DFT results

| compound | space group | functional | volume per atom [Å³/atom] | experiment |
|---|---|---|---|---|
| Mn₃CrNb₂ | R-3m, rhombohedral | r2SCAN | 14.2 | - |
| Ca2Pd9Sn3 | Cmcm | r2SCAN | 18.3 | - |
| NbTa₉SeS₃ | P4mm, tetragonal | r2SCAN+rVV10 | 17.4 | - |
| Tl₂CsSbCl₆ | R3, rhombohedral | r2SCAN+rVV10 | 33.8 | - |
| InRhVTi | F-43m, cubic | r2SCAN | 16.0 | - |
| AlZn₄Mg | Immm, orthorhombic | r2SCAN | 16.1 | - |
| KICl₄ | I4/mcm, tetragonal | r2SCAN+rVV10 | 30.7 | KICl4 (P21/c): volume = 32.35 Å³/atom (diffraction) |
| Ta₂CaSr₃O₉ | P2₁/c, monoclinic | r2SCAN | 13.7 | - |